{"formula": "Co3GaAl2", "sg": "I4/mmm", "case": "I4/mmm order with 56% unlike pairs", "xc": "GGA-PBEsol", "volume [Å³ per atom]": 11.3}
{"formula": "tetragonal PdMnN₂", "sg": "I4̄2d", "case": "-2.4% strain applied along the [100] axis", "xc": "r²SCAN", "volume [Å³ per atom]": 11.1}
{"formula": "Sr2ZnPBi", "sg": "Cmc21", "case": "at 4 GPa", "xc": "GGA-PBEsol", "volume [Å³ per atom]": 25.9}
{"formula": "Rh2ZnAuBi8", "sg": "I4/mmm", "xc": "r²SCAN", "volume [Å³ per atom]": 26.7}
{"formula": "rhombohedral PbNiH₆", "sg": "R3̄m", "case": "biaxially strained by +1.2% in the (101̄0) plane", "xc": "r²SCAN", "volume [Å³ per atom]": 9.3}
{"formula": "rhombohedral nickel(III) chloride (NiCl₃)", "sg": "R3̄", "xc": "rev-vdW-DF2", "volume [Å³ per atom]": 20.4}
{"formula": "tetragonal lead orthogermanate (Pb₂GeO₄)", "sg": "I4/mmm", "xc": "MS0", "volume [Å³ per atom]": 13.7}
{"formula": "CaGe2S3", "sg": "P-3m1", "xc": "GGA-PBEsol", "volume [Å³ per atom]": 20.4}
{"formula": "hexagonal Pb₂Al₆Mn", "sg": "P6̄2m", "xc": "WC", "volume [Å³ per atom]": 19.3}
{"formula": "rhombohedral CrKF₆", "sg": "R3̄", "case": "parallel spin configuration", "xc": "r²SCAN", "volume [Å³ per atom]": 13.7}
{"formula": "orthorhombic Mn₂LaSiN", "sg": "Cmcm", "case": "+0.75% strain applied along the [100] axis", "xc": "PET-OMat-S (machine-learned potential)", "volume [Å³ per atom]": 14.7}
{"formula": "thortveitite-type scandium pyrosilicate", "case": "3 GPa", "xc": "HSE", "volume [Å³ per atom]": 11.3, "lab value": "Sc2Si2O7 (C2/m) at ambient pressure: volume = 11.47 Å³/atom (diffraction)"}
{"formula": "SnGe6Se3S2Te2", "sg": "Imm2", "xc": "PET-MAD-S 1.6 (machine-learned potential)", "volume [Å³ per atom]": 24.8}
{"formula": "orthorhombic Co₂Ti₃Si₃", "sg": "Cmcm", "case": "-2.4% strain applied along the [010] axis", "xc": "GGA-PBEsol", "volume [Å³ per atom]": 13.1}
{"formula": "monoclinic TiZrSe₄", "sg": "C2", "xc": "r²SCAN+D3(BJ)", "volume [Å³ per atom]": 23.7, "lab value": "TiZrSe4 (P2/m): volume = 23.13 Å³/atom (diffraction)"}
{"formula": "tetragonal Al₃Ni₄MgCa₂", "sg": "P4̄m2", "xc": "r²SCAN", "volume [Å³ per atom]": 17.2}